Calculated properties

Nd3Fe2Ga2 [Pnma] by PBE => heat of formation -0.21 eV atom⁻¹
zinc-blende AlP [F-43m] by GW (G₀W₀@PBE) => computed Eg^dir 4.370 eV; vs lab value: smallest direct gap 3.62 eV (zincblende, 300 K, excitonic gap, photoluminescence)
Ga3Al3PSb5 [P3m1] by LDA => unit-cell parameter a 4.229 Å, c-axis lattice parameter 20.76 Å, theoretical density 4.802 g/cc, mean distance to the closest neighbouring atom 2.560 Å
CsNbO3 [P4mm] by HSE06@PBE => computed energy band gap 3.53 eV
SnPtS4 [P2/m] by LDA (remark: doubtful: it includes the strain energy of another functional's geometry) => heat of formation -0.57 eV atom⁻¹
GeSi9C2 [P3m1] by GFN1-xTB (tight binding) => computed energy band gap 0.00 eV
Cd3P2 [Pn-3m] by MACE-MPA-0 (machine-learned potential) => V/N 24.7 Å3/atom; vs lab value: volume 22.25 Å³/atom (diffraction)
W3MoS8 [P-6m2] by HSE06 => computed energy band gap 1.38 eV; vs lab value: Mo0.25W0.75S2 (alloy, P63/mmc): optical gap 1.9 eV (1 layer, reflectance contrast at room temperature)
ScAsSe2Te, atomically thin sheet, on the lattice of ScSbSe2Te by PBEsol => lowest q = 0 optical phonon frequency ν_opt (minus sign if imaginary) 56.26 1/cm
CsH2PO4 [P21/m], +1.5% biaxial strain in the (001) plane by HSE06@PBE => computed Eg^dir 6.887 eV
α-SnS [Pnma], -1.5% biaxial strain in the (100) plane by rev-vdW-DF2 => unit-cell parameter a 11.41 Å, lattice constant b 3.963 Å, c-axis lattice parameter 4.252 Å, theoretical density 5.208 g/cc, mean distance to the closest neighbouring atom 2.651 Å, smallest first-neighbour distance of tin 2.651 Å; vs lab value: SnS (Pnma): a = 11.32, b = 4.05, c = 4.242 Å (diffraction, on the paper's own axes); unstrained SnS (Pnma): density 5.08 g/cm³ (288 to 298 K)
CsLiSe2 [P63/mmc] by PBEsol => theoretical density 4.037 g/cc, mean distance to the closest neighbouring atom 2.891 Å, unit-cell parameter a 5.395 Å, c-axis lattice parameter 9.718 Å, average distance from the Cs site to its 6 nearest neighbors 3.345 Å
GaAlWO6 [P-421m] by PBE => V/N 10.3 Å3/atom
InGaAl2S6 [Cm] by HSE06@PBE => computed Eg^dir 2.345 eV
Hf2ZrSiO8 [Cm] by PET-OMAD-S (machine-learned potential) => V/N 12.3 Å3/atom
MgZrCSe [P3m1] by PBEsol => lowest q = 0 optical phonon frequency ν_opt (minus sign if imaginary) 97.66 1/cm
Ba3Sr3Mn2N6 [P-6] by PET-OMat-S (machine-learned potential) => lowest q = 0 optical phonon frequency ν_opt (minus sign if imaginary) 72.03 1/cm
CsInO2 [P63/mmc] by r2SCAN+D4 => computed Eg^dir 2.737 eV
CaAl2S4 [Fd-3m] by PBEsol (remark: without LO-TO splitting) => top zone-centre optical mode 397 1/cm
Ga3AlP2Sb2 [Pmm2] by PBEsol => computed Eg^dir 0.211 eV
LiNiP2O7 [C2] by AM05 => magnetic moment per atom 0.09 Bohr magnetons per atom
ZnIn2GeO6 [P-6m2] by r²SCAN => theoretical density 6.422 g/cc, mean distance to the closest neighbouring atom 1.957 Å, unit-cell parameter a 3.401 Å, average distance from the Ge site to its 5 nearest neighbors 1.890 Å
BiGaO3 [I4/mcm] by HSE06@PBE => computed energy band gap 2.55 eV
AgMnO2 [R-3m] by PBE => magnetic moment per atom 0.59 Bohr magnetons per atom
CdS [P63/mmc] by SevenNet-l3i5+D3(BJ) (machine-learned potential) => heat of formation -0.60 eV atom⁻¹; vs lab value: CdS (P63mc): formation enthalpy -149 kJ/mol, or -0.772 eV/atom (298 K)
HfTaNbSi3 [I4mm] by PBEsol => c-axis resistivity–mean free path product 10.11 10⁻¹⁶ Ω m²
HfZrO4 [Pc], -0.5% biaxial strain in the (001) plane by rVV10 => strain energy 0.935 meV atom⁻¹, average in-plane stress (tensile positive) -2.156 GPa
Ge2InGaTe5 [P3m1], at 1 GPa by rVV10 => ΔV/V -2.620 %
Y3PbC [Pm-3m] by r²SCAN => unit-cell parameter a 4.908 Å, theoretical density 6.825 g/cc, mean distance to the closest neighbouring atom 2.657 Å
Ni2ZnGe [Fm-3m], at 3 GPa by PBE => V/N 12.1 Å3/atom
InGaPSb [Pmm2] by PBE => lowest q = 0 optical phonon frequency ν_opt (minus sign if imaginary) 55.61 1/cm
PbZnSSe [P3m1] by LDA => electron band mass 0.64 m_e